Calculated properties

We ran r²SCAN on In3AlTe6 (space group Pm) and found that its compression modulus is 15 GPa. We ran r²SCANh on stannite CuZn2GaSe4 (space group I-42m) and found that its calculated band gap is 1.74 eV. When B8 Co1 V1 (space group #10) is calculated with PBE, the enthalpy of formation is -0.22 eV/atom. When Hg1 Pt1 Sc2 Sn2 (space group #115) is calculated with HSE06, the calculated minimum direct band gap is 0.34 eV, the mass density is 8.79 g cm⁻³ and the energy relative to the most stable decomposition products is -58 meV atom⁻¹. When beta-rhenium tetrachloride (space group #13) is calculated with r²SCAN+rVV10, the mass density is 4.59 g cm⁻³, the energy relative to the most stable decomposition products is -16 meV atom⁻¹ and the E_coh per atom is 3.55 eV/atom. We ran r²SCAN on Bi2 Pb1 Pd1 (space group #64) and found that its mass density is 11.37 g cm⁻³, its energy relative to the most stable decomposition products is 33 meV atom⁻¹, its E_coh per atom is 3.00 eV/atom and its density of states at the Fermi level is 0.56 per eV per atom. When HfNi4Si (space group Cmmm) is calculated with r²SCAN, the volume is 12.4 Å^3/atom. When LaTiO2N (space group I212121) is calculated with r²SCAN, the volume is 12.3 Å^3/atom. When LaCoO₃ (lanthanum cobaltite) (space group #15) is calculated with r²SCAN+U, the enthalpy of formation is -2.54 eV/atom. As measured, LaCoO3 (R-3c) has a formation enthalpy of -1232 kJ/mol (powder, 298.15 K, acid solution calorimetry). When CsGeCl₃ (cesium germanium chloride) (space group #6) is calculated with a learned potential, harmonic, on a structure that the potential relaxed and DFT didn't, the MLIP-predicted lowest ω_opt(Γ) (< 0 if imaginary) is -14 cm-1, the highest Γ-point phonon frequency without LO-TO splitting (machine-learning potential) is 335 cm-1, the phonon ω_min over cell-doubling q (ML potential, < 0 if imaginary) is 10 cm-1, the largest imaginary phonon frequency from a machine-learning potential (given as negative, 0 if none) is -14 cm-1 and the highest phonon frequency from a machine-learned interatomic potential is 347 cm-1. In experiments on CsGeCl3 (R3m), the highest zone-centre phonon is 237 cm⁻¹ (powder, unpolarised Raman). When Lu1 Mn2 (space group #63) is calculated with r²SCAN, the highest magnetic moment on any atom is 3.58 Bohr magnetons, the Js is 0.01 T and the spin polarization ratio at the Fermi energy (absolute value) is 29 %. When Eu2NBr (space group R-3m) is calculated with r²SCAN (remark: the magnetic order is undecided), the highest magnetic moment on any atom is 6.67 Bohr magnetons, the Js is 1.82 T, the spin polarization ratio at the Fermi energy (absolute value) is 100 % and the energy change from FM to the most stable non-FM ordering is 1 meV per magnetic atom. When As2 B2 Ta3 (space group #187) is calculated with PBE, the volume is 13.8 Å^3/atom. When B1 Cr3 (space group #223) is calculated with r²SCAN, the mass density is 7.11 g cm⁻³, the energy relative to the most stable decomposition products is 267 meV atom⁻¹, the E_coh per atom is 4.11 eV/atom and the density of states at the Fermi level is 0.50 per eV per atom. When Na1 Te1 (space group #194) is calculated with PBE, the mass density is 3.82 g cm⁻³, the energy relative to the most stable decomposition products is 26 meV atom⁻¹ and the E_coh per atom is 2.44 eV/atom. We ran PBE on CaIr2P2 (space group P3121) and found that its magnetic moment is 0.00 μ_B/atom. We ran PBE on Cl6 Co1 Ni2 (space group #162) and found that its mass density is 3.00 g cm⁻³, its energy relative to the most stable decomposition products is 3 meV atom⁻¹ and its E_coh per atom is 3.22 eV/atom. When S1 Se1 Ta1 (space group #160) is calculated with r²SCAN, the mass density is 7.38 g cm⁻³, the energy relative to the most stable decomposition products is 1 meV atom⁻¹, the E_coh per atom is 5.55 eV/atom and the density of states at the Fermi level is 0.52 per eV per atom. We ran r²SCAN+U on Co3 Mn5 O12 (space group #146) and found that its magnetic moment is 0.40 μ_B/atom. When tetragonal barium tungstate is calculated with PBEsol, the volume is 16.4 Å^3/atom. When Ga1 Na1 P1 Rh2 (space group #107) is calculated with r²SCAN+rVV10, the magnetic moment is 0.00 μ_B/atom. When Ba2Rh2IrB2 (space group Cmcm) is calculated with r²SCAN, the G is 43 GPa and the Young's modulus is 115 GPa. We ran PBE on S3 Th1 U1 (space group #62) and found that its highest magnetic moment on any atom is 2.32 Bohr magnetons, its Js is 0.00 T, its spin polarization ratio at the Fermi energy (absolute value) is 0.0 % and its energy change from FM to the most stable non-FM ordering is -11 meV per magnetic atom. We ran r²SCAN+rVV10 on PaF₅ (protactinium pentafluoride) (space group #87) and found that its mass density is 6.00 g cm⁻³, its energy relative to the most stable decomposition products is 6 meV atom⁻¹ and its E_coh per atom is 5.86 eV/atom. In the lab, PaF5 (tetragonal, I-42d) shows a density of 6.28 g/cm³.